compound, symmetry, theory, result, measured
orthorhombic YFeNi₄, Cmmm, r2SCAN, magnetisation 0.62 T; spin polarisation at Fermi level -40 %, "YFeNi4 (alloy, P6/mmm): saturation moment per atom = 0.6667 μB (4 K, magnetometry up to 21 kOe)"
tetragonal LaZrSn, P4/nmm, r2SCAN, magnetisation 0.047 T; spin polarisation at Fermi level -26 %, -
Ga3Am(BO3)4, C2, r2SCAN, magnetisation 0.36 T, -
tetragonal Sc₂HfGa₂, P4/mbm, r2SCAN, magnetisation 0.17 T; spin polarisation at Fermi level -4 %, -
ThCo2Si2, I4/mmm, r2SCAN, magnetisation 0.21 T; spin polarisation at Fermi level 13 %, -
orthorhombic Ti₆Fe₅Ge, Immm, r2SCAN, magnetisation 0.19 T; spin polarisation at Fermi level 18 %, -
monoclinic La₈Sn₃Sb₃, C2, r2SCAN+rVV10, magnetisation 0.047 T; spin polarisation at Fermi level 4 %, -
orthorhombic FeCo₃Pt₄, Pmma, r2SCAN, magnetisation 1.18 T; spin polarisation at Fermi level -25 %, -
Y4ScMg, P4/mmm, r2SCAN, magnetisation 0.023 T; spin polarisation at Fermi level -8 %, -
monoclinic EuB₂H₆, C2/m, r2SCAN, magnetisation 1.06 T, -
monoclinic K₃PdF₆, P2₁/c, r2SCAN, magnetisation 0.068 T, -
orthorhombic Pu₂P₃N₇, P2₁2₁2, r2SCAN, magnetisation 0.81 T, -